Simulation summary

Formula  Symmetry  System  Functional  Mean atomic volume [A^3/atom]  observed
lead cadmium tin selenide (PbCdSn₂Se₄)  P2/m  -  HISS  26  -
Sn₂S₃Te  P-3m1  -  SevenNet-0+D3(BJ) (machine-learned potential)  24  -
GaN  R3m  -  MACE-MPA-0 (machine-learned potential)  12  GaN (P63mc): volume = 11.52 Å³/atom (diffraction)
cassiterite (SnO₂)  -  -1% (110) biaxial strain  PBEsol  12  unstrained SnO2 (P42/mnm): volume = 11.92 Å³/atom (diffraction)
AgAuBr4  C2/c  -  SevenNet-0+D3(BJ) (machine-learned potential)  27  -
GaIn₅P₄Sb₂  C222  under uniaxial strain of -0.5% in the [010] direction  MACE-MPA-0 (machine-learned potential)  28  -
IBrCl₂  P-1  -  r2SCAN+D3(BJ)  32  -
Sr-Ag-Ga-Sn compound SrAgGa₂Sn  Imm2  -  LDA  22  -